{"formula": "yttrium dialuminide", "sg": "P6/mmm", "case": "+2% (0001) biaxial strain", "expt.": "unstrained YAl2 (Fd-3m): band gap 0 eV (a metal, no gap)", "xc": "GGA-PBEsol", "computed E_gap [eV]": 0.00}
{"formula": "RbAgPbF₆ (rubidium silver lead fluoride)", "sg": "P312", "xc": "HSE", "computed E_gap [eV]": 3.39}
{"formula": "delta-gallium selenide", "sg": "P6₃mc", "case": "uniaxial strain ε = -1% along [112̄0]", "expt.": "GaSe (P63mc): band gap 2.3 eV (film, 3 layers, 77 K, scanning tunnelling spectroscopy)", "xc": "HSE06+D3(BJ)", "computed E_gap [eV]": 1.95}
{"formula": "cadmium metasilicate", "sg": "R3̄", "expt.": "CdSiO3 (P21/c): band gap 5.1 eV (powder, 10 K, synchrotron UV-VUV luminescence excitation edge)", "xc": "GGA-PBEsol", "computed E_gap [eV]": 2.40}